Sn7Ge4Si (space group P3m1, #156) by GFN1-xTB (tight binding) -> elastic constant C44 16.34 GPa, Poisson's ratio (Hill average) 0.354, Vickers hardness (empirical estimate) 2.646 GPa, longitudinal speed of sound in a polycrystal 3.770 km/s, transverse speed of sound in a polycrystal 1.794 km/s, elastic Debye temperature 195.1 K
Ga6PAs5 (space group C222, #21) by PBEsol -> lowest optical phonon at the zone centre (negative if imaginary) 71.98 cm⁻¹
Ta2Hf2GeSi (space group P4mm) by optB88-vdW -> volume 18.0 Å³ per atom
Li3AlGa2O6 (space group C2/m, #12) by PBEsol -> static dielectric constant 14.8
BaSr5Si2O10 (space group Fmm2, #42) by evGW@r2SCAN -> calculated band gap 6.13 eV
fergusonite LaNbO4, (010) biaxial strain, ε = +1% by r²SCAN -> volume 14.2 Å³ per atom; vs observed: unstrained LaNbO4 (C2/c): volume 13.95 Å³/atom (diffraction)
Heusler MnRh2Ge (space group Fm-3m, #225) by optB86b-vdW -> magnetic moment 1.16 μB per atom; vs observed: saturation moment per atom 1.155 μB (saturation magnetisation)
chalcopyrite ZnGeP2, (110) biaxial strain, ε = +1% by HSE06 -> lowest optical phonon at the zone centre (negative if imaginary) 100.8 cm⁻¹
ZrMn2 (space group I4/mmm), on the lattice of VMn2 by HSE06 -> lowest optical phonon at the zone centre (negative if imaginary) 236.2 cm⁻¹
Ge2Si5C (space group Pmm2, #25) by r²SCAN -> calculated band gap 0.00 eV
B2 MnPd, (110) biaxial strain, ε∥ = +2%, ε⊥ = 0 by PBEsol (remark: not the ground state) -> lowest optical phonon at the zone centre (negative if imaginary) 183.7 cm⁻¹
ordered In0.2Ga0.8Sb (space group R3m, #160) by HSE06 -> calculated band gap 0.40 eV
LaAuSe2 (space group Pnnm), -1.5% biaxial strain in the (010) plane by HSE06 -> calculated band gap 2.19 eV
zinc blende InP (space group F-43m, #216), +3.6% shear deformation between [001] and [110] by HSEsol -> lowest optical phonon at the zone centre (negative if imaginary) 305.4 cm⁻¹
CdHgZn2Se4 (space group P3m1, #156) by PBEsol -> elastic constant C44 15.65 GPa, Poisson's ratio (Hill average) 0.349, longitudinal speed of sound in a polycrystal 3.612 km/s, transverse speed of sound in a polycrystal 1.738 km/s, elastic Debye temperature 198.1 K
Pb2SiS4 (space group Ama2) by PET-OMAD-S (machine-learned potential) -> formation energy -0.62 eV per atom
Cu2CdTiS2Se2 (space group C2, #5) by r2SCAN+rVV10+SOC -> calculated smallest direct gap 0.911 eV
ZrTa2GaC2 (space group P63mc, #186) by PBEsol (remark: without LO-TO splitting) -> highest zone-center phonon 653 cm⁻¹
B2 TiCo, +2.25% shear deformation between [001] and [110] by r²SCAN -> mean distance to the nearest neighbour 2.559 Å, shortest distance from Co to its first shell of neighbours 2.559 Å, longest distance from Co to its first shell of neighbours 2.614 Å
Pt2Ge (space group P63/mmc, #194) by HSE06 -> volume 15.5 Å³ per atom
CsCuSi2 (space group P42/mmc) by HSE06 -> calculated band gap 1.34 eV
Rb2PI5 (space group I4mm, #107) by PBEsol+D3(BJ) (remark: without LO-TO splitting) -> highest zone-center phonon 338 cm⁻¹
GaAl2P2As (space group P3m1) by rSCAN -> calculated smallest direct gap 2.049 eV
BaCaOTe (space group P63mc, #186) by LC-ωPBE -> bulk modulus 40 GPa